Stillinger-Weber (force field) predicts that ordered ZnS0.5Se0.5 (No. 115) (-1.5% equibiaxial strain in (110)) has a cell volume per atom of 21 Å³ per atom.
DFT-PBE predicts that ferroelectric LiNbO3 (R3c) (+0.75% biaxial strain in the (0001) plane) has a cell volume per atom of 11 Å³ per atom. Experiment gives unstrained LiNbO3 (R3c) a volume of 10.62 Å³/atom (300 K, diffraction).
DFT (LDA) predicts that In3NPAs (No. 156) has a cell volume per atom of 22 Å³ per atom.
DFT-PBE predicts that B2 NiAl (Pm-3m) has a cell volume per atom of 12 Å³ per atom. When it is measured, the volume is 11.96 Å³/atom (diffraction).
DFT-PBE gives In3PAs2 (No. 156) (+1.5% equibiaxial strain in (0001)) a cell volume per atom of 29 Å³ per atom.
DFT-PBEsol gives ordered NiGe0.5Si0.5 (No. 26) (ε_[100] = -2.4%, uniaxial) a cell volume per atom of 12 Å³ per atom.
DFT-PBE predicts that MnRuPt2Ni4 (Pmm2) has a cell volume per atom of 13 Å³ per atom.
DFT-PBEsol predicts that AlNbO4 (P-421m) has a cell volume per atom of 11 Å³ per atom.
MACE-MPA-0 (machine-learned potential) predicts that Pt2Si (No. 189) (+2.4% equibiaxial strain in (0001)) has a cell volume per atom of 15 Å³ per atom. Experimentally, unstrained Pt2Si (I4/mmm) has a volume of 15.49 Å³/atom (diffraction).
DFT-PBEsol predicts that LiTaP3O10H (No. 5) has a cell volume per atom of 14 Å³ per atom.
PET-OMat-S (machine-learned potential) gives Hf3Nb2WN6 (No. 65) a cell volume per atom of 11 Å³ per atom.
DFT-PBEsol gives YAlBN3 (P3m1) a cell volume per atom of 11 Å³ per atom.
DFT-PBEsol gives MnRhSi (Pnma) a cell volume per atom of 13 Å³ per atom.
DFT-r2SCAN gives Cu2FeH6 (No. 225) a cell volume per atom of 6 Å³ per atom.
PET-MAD-S 1.6 (machine-learned potential) predicts that NbP (No. 109) has a cell volume per atom of 16 Å³ per atom.
AM05 gives BaFCl (No. 129) (-1.5% equibiaxial strain in (100)) a cell volume per atom of 23 Å³ per atom. Experimentally, unstrained BaFCl (P4/nmm) has a volume of 23.56 Å³/atom (diffraction).
PBE+U predicts that BaMn4O9 (No. 59) has a cell volume per atom of 12 Å³ per atom.
SCAN gives Al (No. 191) a cell volume per atom of 17 Å³ per atom. Experimentally, Al (Fm-3m) has a volume of 16.41 Å³/atom (diffraction).
PET-MAD-S 1.6 (machine-learned potential) predicts that Al3B5C (No. 38) has a cell volume per atom of 8 Å³ per atom.
CHGNet 0.3.0 (machine-learned potential) predicts that Sn (No. 225) has a cell volume per atom of 28 Å³ per atom. Measurements on Sn (I41/amd) find a volume of 27.05 Å³/atom (diffraction).
PET-OMat-S (machine-learned potential) gives Ba2FeTaO6 (P4/mmm) a cell volume per atom of 14 Å³ per atom.
PET-MAD-S 1.6 (machine-learned potential) gives WMoP2As2 (No. 8) (ε_[001] = +1%, uniaxial) a cell volume per atom of 16 Å³ per atom.
PET-OMAD-S (machine-learned potential) gives Zr2CN (Imma) a cell volume per atom of 12 Å³ per atom.
DFT-PBE predicts that B2 CoFe (ε_[110] = -2%, uniaxial) has a cell volume per atom of 11 Å³ per atom. In the lab, unstrained CoFe (Pm-3m) shows a volume of 11.66 Å³/atom (diffraction).
MACE-MPA-0+D3(BJ) (machine-learned potential) gives ordered GaP0.5As0.5 (No. 156) (+2.4% equibiaxial strain in (0001)) a cell volume per atom of 22 Å³ per atom.
DFT-PBEsol predicts that PbBaZr2O6 (P4/mmm) (+1% uniaxial strain along [100]) has a cell volume per atom of 15 Å³ per atom.
PBE+U gives Ba4Pb3CrO12 (No. 10) a cell volume per atom of 15 Å³ per atom.
PBEsol+D3(BJ) predicts that RbZn4As3 (No. 123) has a cell volume per atom of 21 Å³ per atom. In the lab, RbZn4As3 (P4/mmm) shows a volume of 22.52 Å³/atom (200 K, diffraction).
PBE+D3 gives Ge2CO2 (No. 119) a cell volume per atom of 12 Å³ per atom.
DFT-r2SCAN gives HfSn3S8 (No. 65) (pressure: 1.5 GPa) a cell volume per atom of 22 Å³ per atom.
PBE+D3(BJ) predicts that bct In (+3.6% equibiaxial strain in (001)) has a cell volume per atom of 27 Å³ per atom. As measured, unstrained In (I4/mmm) has a volume of 25.49 Å³/atom (diffraction).
r2SCAN+rVV10 gives mackinawite (FeS) (P4/nmm) a cell volume per atom of 16 Å³ per atom. Experimentally, FeS (P4/nmm) has a volume of 17.03 Å³/atom (298 K, diffraction).